MACE-MPA-0 (machine-learned potential) run on AgBiSeTe (R3m, No. 160) finished: frequency of the lowest Γ-point optical mode (negative values denote imaginary frequencies) = 21.98 cm⁻¹
r2SCAN meta-GGA run on WS2 (tungsten disulfide), atomically thin sheet finished: E_vac − E_VBM = 5.91 eV
DFT (PBEsol) run on Fe4Ni3Pt (C2/m, No. 12), (001)-plane biaxial strain: +2%, cell clamped out of plane finished: electronic DOS in a window of about ±0.2 eV centered on the Fermi energy = 0.635 states/eV per atom, spin polarisation of the electronic states near the Fermi level = -47.81 %, maximum local spin moment = 2.677 μ_B, ΔE vs. the undeformed cell = 14.42 meV per atom, mean in-plane stress σ∥ (positive = tensile) = 9.681 GPa
DFT (PBE) run on Be2C (Fm-3m), +1.5% uniaxial strain along [110] finished: theoretical lowest direct band-gap energy E_dir = 3.945 eV
DFT (PBE) run on AlLaO6SnTi (F-43m, No. 216), [111] axis strained by +2%, remaining dimensions unchanged finished: uniaxial stress (tension positive) = 1.117 GPa
r2SCAN meta-GGA run on K2PtBr4 (potassium tetrabromoplatinate(II)) (P4/mmm, No. 123), +2.4% (001) biaxial strain finished: frequency of the lowest Γ-point optical mode (negative values denote imaginary frequencies) = 50.78 cm⁻¹
DFT (PBE) run on YCrO3 (R-3c), -1.5% biaxial strain in the (0001) plane, other dimensions held finished: total magnetic moment per atom = 0.00 μB/atom
DFT-LDA run on BaHfPt2 (Amm2, No. 38) finished: atomic volume = 24.5 Å3/atom
DFT (PBE) run on monoclinic Cr3Se4, uniaxial strain ε = +1.6% along [010] finished: theoretical bandgap = 0.00 eV
MS2 run on Rb2KCrF6 (Fm-3m) finished: total magnetic moment per atom = 0.30 μB/atom
PET-MAD-S 1.6 (machine-learned potential) run on Ge7Pb3 (Cm, No. 8) finished: frequency of the lowest Γ-point optical mode (negative values denote imaginary frequencies) = 21.91 cm⁻¹
RPBE run on As3Ga5P2 (R3m, No. 160) finished: atomic volume = 23.8 Å3/atom
PET-MAD-S 1.6 (machine-learned potential) run on Cu2In3 (C2/m, No. 12) finished: E_f = 0.11 eV atom⁻¹
DFT (PBEsol) run on LaZn (Pm-3m) finished: atomic volume = 25.2 Å3/atom [measured: volume 26.37 Å³/atom (diffraction)]
WC run on SSeZn2 (P3m1, No. 156), +4.5% (0001) biaxial strain finished: theoretical lowest direct band-gap energy E_dir = 1.197 eV
r2SCAN meta-GGA run on BrCoNiP (P3m1, No. 156) (remark: doubtful) finished: electronic DOS in a window of about ±0.2 eV centered on the Fermi energy = 0.471 states/eV per atom, spin polarisation of the electronic states near the Fermi level = -40.26 %
AM05 run on TiP (titanium phosphide) (Fm-3m, No. 225) finished: atomic volume = 14.9 Å3/atom
DFT-LDA run on CuNiRh2 (Cm, No. 8), uniaxial strain ε = +0.75% along [100] finished: longest Cu bond length in the first coordination shell = 2.620 Å, average transverse strain = -0.294 %
DFT-LDA run on ReS2Se2Ta (P3m1, No. 156) finished: electronic DOS in a window of about ±0.2 eV centered on the Fermi energy = 0.760 states/eV per atom
DFT (PBE) run on HfSSe (P63mc, No. 186) finished: theoretical bandgap = 0.57 eV
DFT (PBEsol) run on SiO2 (P6222), +1% biaxial strain in the (0001) plane finished: a = 5.134 Å, unit cell dimension c = 5.495 Å, mass density = 2.386 g/cm^3, mean NN distance = 1.619 Å, shortest bond length from Si to its first coordination sphere = 1.619 Å, longest Si bond length in the first coordination shell = 1.619 Å [measured: unstrained SiO2 (β-quartz, P6222): a = 5.01, c = 5.47 Å, density 2.53 g/cm³]
PET-MAD-S 1.6 (machine-learned potential) run on NiAl2 (P-3m1), -1.6% uniaxial strain along [0001] finished: ΔE vs. the undeformed cell = 2.953 meV per atom, uniaxial stress (tension positive) = -4.414 GPa
DFT-LDA run on AuCd3 (Pm-3m, No. 221), -0.8% (001) biaxial strain finished: electronic DOS in a window of about ±0.2 eV centered on the Fermi energy = 0.293 states/eV per atom
DFT (PBE) run on ZnSiN2 (R-3m) finished: Debye temperature derived from elastic moduli = 710.1 K